PET-OMAD-S+D3(BJ) (machine-learned potential) predicts that WSSe (R3m) has an atomic volume of 18 Å³/atom.

As measured, La2Sb (I4/mmm) has a formation enthalpy of -293.8 kJ/mol (300 K, direct-reaction isoperibol calorimetry). DFT (PBE) gives La<sub>2</sub>Sb (I4/mmm) (remark: doubtful: it includes the strain energy of another functional's geometry) a ΔE<sub>f</sub> of -0.9 eV/atom.

DFT-LDA gives a Zr-for-Sr substitution (Zr<sub>Sr</sub>) in C14 SrMg<sub>2</sub> (25% Zr) a near-Fermi-level density of states (DOS, window half-width ≈ 0.4 eV) of 0.906 states/eV per atom.

PET-OMat-S (machine-learned potential) gives the (010) surface of ZrTi3N4 (C2/m) (7.7 Å film) a γ<sub>surf</sub> of 2.5 J m⁻².

LDA+U predicts that the (001) surface of VF2 (P42/mnm) (4.9 Å film) has an electron affinity of 2.6 eV.

DFT (PBEsol) predicts that neutral Hf on the Mg site (Hf<sub>Mg</sub>) (6-fold site) in Mg<sub>4</sub>HfZrO<sub>8</sub> (C2/m) (28-atom cell, from the pure elements) has an energy of formation of 1.4 eV.

DFT (r2SCAN) predicts that marcasite-type NiSb<sub>2</sub> (010) (6.3 Å film) has a WF of 4.4 eV.

DFT (PBEsol) predicts that MgZnCd3O5 (Cm) has a MgZn<sub>4</sub>O<sub>5</sub>–MgCd<sub>4</sub>O<sub>5</sub> mixing energy (Cm endmembers as reference) of 7.927 meV per atom.

DFT (PBEsol) gives a neutral Ge vacancy (Vac<sub>Ge</sub>) in VGe<sub>3</sub> (Pm-3n) (32-atom cell) a near-Fermi-level density of states (DOS, window half-width ≈ 0.4 eV) of 0.677 states/eV per atom, a spin polarisation in the vicinity of the Fermi level of -0.05 %, a net spin magnetisation per cell of 11.89 Bohr magnetons and a highest spin moment of any atom of 1.352 Bohr magnetons.

DFT (PBEsol) gives Nb<sub>2</sub>Cd<sub>3</sub>Sb<sub>2</sub>P<sub>2</sub> (Cmm2) a ΔE<sub>f</sub> of 0.1 eV/atom.

DFT-LDA predicts that a neutral Cu vacancy (V<sub>Cu</sub>) in chalcopyrite CuGaSe<sub>2</sub> (32-atom cell, from the pure elements) has an energy of formation of 0.5 eV.

DFT (PBEsol) predicts that InAl<sub>2</sub>P<sub>2</sub>As (P3m1) has a cell length a of 4.013 Å, a c-axis length of 9.832 Å, a density ρ of 3.701 g cm⁻³, a nearest-neighbor distance averaged over all atoms of 2.419 Å and a separation of the closest pair of atoms of 2.355 Å.

rVV10 predicts that Zr<sub>3</sub>PtS<sub>4</sub>Te<sub>4</sub> (Pm) has a near-Fermi-level density of states (DOS, window half-width ≈ 0.4 eV) of 0.246 states/eV per atom.

DFT-LDA predicts that neutral Se on the S site (Se<sub>S</sub>) (site 1 of 3) in ordered GaSe<sub>0.25</sub>S<sub>0.75</sub> (P3m1) (32-atom cell, from the pure elements) (remark: doubtful: it includes the strain energy of another functional's geometry) has an energy of formation of 0.5 eV.

DFT-LDA predicts that GaAlNAs (11-20) (R3m) (5.3 Å film) has an ionization potential of 4.9 eV.

HSE06@PBE predicts that trirutile MgTa<sub>2</sub>O<sub>6</sub> (001) (13.8 Å film) has an ionization potential of 8.7 eV.